* ZrSiO4 (space group P2): r²SCAN electron effective mass 2.04 m0
* W4Ag3 (space group Fmm2, orthorhombic): revPBE (remark: doubtful: it includes the strain energy of another functional's geometry) E_f 0.41 eV atom⁻¹
* CdZn2In2O6 (space group R3m, rhombohedral), (11-20)-plane biaxial strain: -1.6%: SevenNet-l3i5 (machine-learned potential) E_strained − E_unstrained 3.466 meV per atom, average in-plane normal stress (+ tensile, − compressive) -2.446 GPa
* Ge3C (space group P2/m, monoclinic), (001)-plane biaxial strain: +1.2%: LDA density of states within about 0.2 eV of the Fermi energy 0.144 states/eV per atom
* Hg6SeSTe4 (space group C222, orthorhombic): PET-MAD-S 1.6+D3(BJ) (machine-learned potential) lowest Γ-point phonon frequency excluding acoustic modes (imaginary reported as negative) 15.25 cm-1
* alpha-Mg: r²SCAN density of states within about 0.2 eV of the Fermi energy 0.386 states/eV per atom
* TlNaPb2I6 (space group P4/mmm, tetragonal): GGA-PBE E_f -0.73 eV atom⁻¹
* Zn2SSe (space group I212121): GGA-PBEsol average volume per atom 20.8 Å3/atom
* GeSi2 (space group P3m1, trigonal), under uniaxial strain of -1% in the [0001] direction: GGA-PBEsol average volume per atom 20.9 Å3/atom
* stishovite (SiO2) (space group P42/mnm): GGA-PBE (remark: without LO-TO splitting) ω_max(Γ) 905 cm-1; vs observed: highest zone-centre phonon = 966.2 cm⁻¹ (Raman)
* NaPt3Al (space group P6/mmm, hexagonal): LAK density of states within about 0.2 eV of the Fermi energy 0.293 states/eV per atom
* InFeNAs (space group P3m1, trigonal): r²SCAN (remark: doubtful; without LO-TO splitting) ω_max(Γ) 617 cm-1
* BiAsO4 (space group I4_1/a, tetragonal): AM05 electron effective mass 0.55 m0
* Fe2SSe (space group P4mm, tetragonal): LDA (remark: doubtful) single-crystal elastic constant C13 19.34 GPa, single-crystal elastic constant C33 38.25 GPa, single-crystal elastic constant C44 7.95 GPa, Poisson's ratio (Voigt–Reuss–Hill average) 0.273
* Sr2OsH6 (space group Fm-3m, cubic): GGA-PBEsol lowest Γ-point phonon frequency excluding acoustic modes (imaginary reported as negative) 132.4 cm-1, average high-frequency dielectric constant 4.422
* CuAu-ordered GaAlN2, under uniaxial strain of -3% in the [001] direction: GGA-PBE average volume per atom 11.1 Å3/atom